Simulation summary

- tetragonal sodium lithium aluminum selenide NaLiAl2Se4 (space group No. 123), lattice fixed to that of NaLiSc2Se4: PET-OMAD-S (machine-learned potential) stiffness matrix element C44 27.85 GPa
- hexagonal Y166 (space group No. 191), uniaxially strained by +2.4% along [0001]: PBEsol calculated Eg 0.00 eV
- orthorhombic yttrium niobium silicide YNbSi2 (space group No. 26): PBE mass density 5.447 g/cm³, mean nearest-neighbor separation 2.594 Å, lattice constant a 3.817 Å, lattice constant b 5.392 Å, c lattice constant 7.051 Å, average Y-site bond length (7 nearest neighbors) 2.833 Å
- Cs3LaBr6 (space group Fm-3m): r2SCAN conduction-band effective mass 0.46 m_0
- monoclinic TaWGe2Si2 (space group No. 8): PBEsol lattice constant a 8.768 Å, lattice constant b 3.281 Å, c lattice constant 6.580 Å, mass density 10.71 g/cm³, mean nearest-neighbor separation 2.648 Å, conventional-cell β 111.9 deg
- B2 NiAl (space group Pm-3m): PBE average volume per atom 12.1 Å³/atom; vs experimental value: volume = 11.96 Å³/atom (diffraction)
- hexagonal InGaSSe (space group No. 187): PET-OMat-S+D3(BJ) (machine-learned potential) formation enthalpy -0.55 eV atom⁻¹
- tetragonal MoSiC2 (space group No. 115): LAK density of states within about 0.2 eV of the Fermi energy 0.725 states/eV per atom, ⟨vF⟩ 3.569 10⁵ m/s
- orthorhombic Ag-Al-Bi compound Ag6AlBi (space group No. 25): PBE average volume per atom 19.3 Å³/atom
- zinc-blende cuprous chloride, uniaxially strained by -2% along [001]: PBEsol average volume per atom 18.5 Å³/atom; vs experimental value: unstrained CuCl (F-43m): volume = 19.90 Å³/atom (diffraction)
- trigonal Ga2PAs (space group No. 156): LDA stiffness matrix element C33 168.5 GPa, stiffness matrix element C44 44.76 GPa, ν_VRH 0.243, estimated Vickers hardness (empirical correlation) 7.642 GPa, polycrystalline longitudinal sound velocity 5.516 km s⁻¹, transverse wave speed cT in a polycrystalline solid 3.212 km s⁻¹
- AgCu3Co2Sn2 (space group R3m): PBEsol lattice constant a 4.243 Å, c lattice constant 21.59 Å, mass density 9.676 g/cm³, mean nearest-neighbor separation 2.555 Å
- monoclinic hafnium platinum sulfide HfPtS4 (space group No. 10), biaxially strained by +2.4% in the (100) plane, cell otherwise fixed: GW (G0W0@LDA) (remark: doubtful: the step to a band edge, which was taken from another method's bands, may not hold here) calculated minimum direct band gap 1.581 eV
- germanium phosphide, free-standing 2D crystal, biaxial in-plane strain ε = +0.75%: PET-OMAD-S (machine-learned potential) lowest zone-centre optic mode frequency (negative when imaginary) 60.32 1/cm
- monoclinic HfSi3C2Ge2 (space group No. 6): SevenNet-l3i5 (machine-learned potential) lowest zone-centre optic mode frequency (negative when imaginary) 57.57 1/cm
- TiTaNb2N4 (space group P4/mmm), at 6 GPa: r2SCAN density of states within about 0.2 eV of the Fermi energy 0.421 states/eV per atom
- rhombohedral MgGePBi (space group No. 160), [1-100] axis strained by +1.6%, remaining dimensions unchanged: PBE+D3(BJ) (remark: doubtful) density of states within about 0.2 eV of the Fermi energy 0.248 states/eV per atom
- nitratine (sodium nitrate) (space group No. 167), at p = 4 GPa: r2SCAN conduction-band effective mass 2.72 m_0
- rhombohedral EuTlSSe (space group No. 160): PBE average volume per atom 29.0 Å³/atom
- rhombohedral Cd2SSe (space group No. 166), at p = 2 GPa: PBE average volume per atom 21.5 Å³/atom
- orthorhombic Pt-Sn compound PtSn4 (space group No. 68), (001) biaxial strain, ε = -2%: revPBE density of states within about 0.2 eV of the Fermi energy 0.315 states/eV per atom, ΔE vs. the undeformed cell 6.571 meV/atom, average in-plane normal stress (+ tensile, − compressive) -2.281 GPa
- trigonal niobium molybdenum nitride NbMoN2 (space group No. 164): PET-OMAD-S (machine-learned potential) formation enthalpy -0.81 eV atom⁻¹
- smithsonite (zinc carbonate) (space group No. 167), uniaxially strained by +0.5% along [1-100]: PET-MAD-S 1.6 (machine-learned potential) average volume per atom 9.4 Å³/atom; vs experimental value: unstrained ZnCO3 (R-3c): volume = 9.39 Å³/atom (diffraction)
- cubic gallium aluminum nitride Ga3AlN4 (space group No. 215), (001) biaxial strain, ε = -1%: PBEsol static dielectric constant ε0 9.7